Computed values

formula  space group  case  theory  remark  mean atomic volume [Å^3/atom]  lab value
ordered Ga0.25Al0.75N  #215  +1% biaxial strain in the (001) plane  r2SCAN  -  10.8  -
alpha-cristobalite silica  #92  -  vdW-DF-C09  -  12.1  volume 14.35 Å³/atom (diffraction)
ordered ReS1.5Se0.5  #8  -  LDA  -  17.8  -
NbBa2ScO6  #123  -  PBE  -  14.3  -
Ru3PbO8  #12  -1% uniaxial strain along [001]  PBEsol  -  11.3  -
3C-silver  -  -  EAM (force field)  -  17.1  volume 16.87 Å³/atom (diffraction)
Mo3Ti3Si5  #8  at 6 GPa  PET-OMat-S (machine-learned potential)  doubtful: the cells may differ in a second way, such as a distortion that only some of them made, so their differences needn't come from the stated change  15.2  -
ZrSiC2  #186  -  MACE-MPA-0 (machine-learned potential)  -  13.5  -